Simulation summary

Calculations on rhombohedral MnSe (R-3m) (under biaxial strain of -1% in the (0001) plane) with vdW-DF (remark: doubtful: it includes the strain energy of another functional's geometry) yield a strain energy of 8.207 meV/atom.
With GGA-PBE, we obtain for orthorhombic Ta2ZnSn (Pmmm) (under biaxial strain of -0.8% in the (001) plane) an atomic volume of 18 A^3/atom.
In experiments on PbSe (Fm-3m), the bulk modulus is 54.1 GPa. Calculations on rock-salt PbSe with GGA-PBEsol yield a bulk modulus B of 54 GPa.
With GGA-PBEsol, we obtain for tetragonal CaB12Si (P4/mmm) (using the BaB12Si cell parameters) a computed Eg of 0.2 eV.
As measured, ZnTe (F-43m) has an electronic permittivity of 7.28 (300 K). With LDA, we obtain for wurtzite ZnTe (P63mc) a lowest ω_opt(Γ) (< 0 if imaginary) of 42.60 1/cm and a mean high-frequency relative permittivity of 8.820.
With r²SCAN, we obtain for rhombohedral LaBi2FeO6 (R3) an atomic volume of 15 A^3/atom.
Calculations on Pd3Au3Sn2 (Pmm2) with GGA-PBEsol yield a density of states within about 0.2 eV of the Fermi energy of 0.399 states/eV per atom.
Calculations on orthorhombic W5Mo2 (Fmmm) (+3.6% uniaxial deformation along [010]) with LDA (VWN) yield a density of states within about 0.2 eV of the Fermi energy of 0.559 states/eV per atom.
With bond-order (force field), we obtain for CdZnTe2 (P3m1) a lowest ω_opt(Γ) (< 0 if imaginary) of 62.18 1/cm.
With GGA-PBE, we obtain for hexagonal ordered InGa0.5Al0.5O3 (P-6m2) (under biaxial strain of +2% in the (0001) plane) a strain energy of 7.969 meV/atom and an average in-plane normal stress (+ tensile, − compressive) of 5.266 GPa.
Calculations on tetragonal MnCo7 (P4/mmm) (under biaxial strain of -1.2% in the (001) plane) with PET-OMat-S (machine-learned potential) yield an atomic volume of 11 A^3/atom.
Calculations on hexagonal NbPBr (P-6m2) with LDA (remark: doubtful) yield a density of states within about 0.2 eV of the Fermi energy of 0.397 states/eV per atom.
With GGA-PBE, we obtain for ScInN2 (R-3m) (at 2 GPa) a ΔV/V of -1.085 %.
Calculations on zinc-blende AlAs (F-43m) (+1.6% biaxial strain parallel to (110), zero out-of-plane strain) with GFN1-xTB (tight binding) yield a strain energy of 5.025 meV/atom and an average in-plane normal stress (+ tensile, − compressive) of 2.260 GPa.
Calculations on Hf3TiO8 (Amm2) with GGA-PBEsol (remark: doubtful) yield an electron effective mass m* of 1.41 mₑ.
With AM05, we obtain for cubic FeRu (Pm-3m) an E_f of 0.2 eV atom⁻¹.
With HSE06@PBE, we obtain for SnSiCO6 (P2) a computed Eg of 4.3 eV.
With vdW-DF-C09, we obtain for WS3 (Pm-3m) (remark: doubtful: it includes the strain energy of another functional's geometry) an E − E(P4/nmm) of 21.87 meV/atom.
With MACE-MPA-0 (machine-learned potential), we obtain for monoclinic Cu2CrO4 (C2/c) an atomic volume of 10 A^3/atom.
Calculations on PSe (P-3m1) with RPBE+D3 (remark: doubtful: it includes the strain energy of another functional's geometry) yield an E_f of 0.1 eV atom⁻¹.
Measurements on SiC (P3m1) find a volume of 10.35 Å³/atom (diffraction). Calculations on rhombohedral SiC (R3m) with GFN1-xTB (tight binding) yield an atomic volume of 11 A^3/atom.
Experimentally, LiTaO3 (hexagonal, R3c) has a formation enthalpy of -1419.2 kJ/mol (298 K). Calculations on LiTaO3 (R-3c) with MACE-MPA-0+D3(BJ) (machine-learned potential) yield an E_f of -2.9 eV atom⁻¹.
Calculations on tetragonal Bi2RuVO6 (P4/mmm) (at 8 GPa) with GGA-PBEsol yield a ΔV/V of -3.525 %.
With MACE-MPA-0 (machine-learned potential), we obtain for rhombohedral SrGeO3 (R32) (at 5 GPa) (remark: without LO-TO splitting) a highest phonon wavenumber at q = 0 (without LO–TO splitting) of 741 1/cm.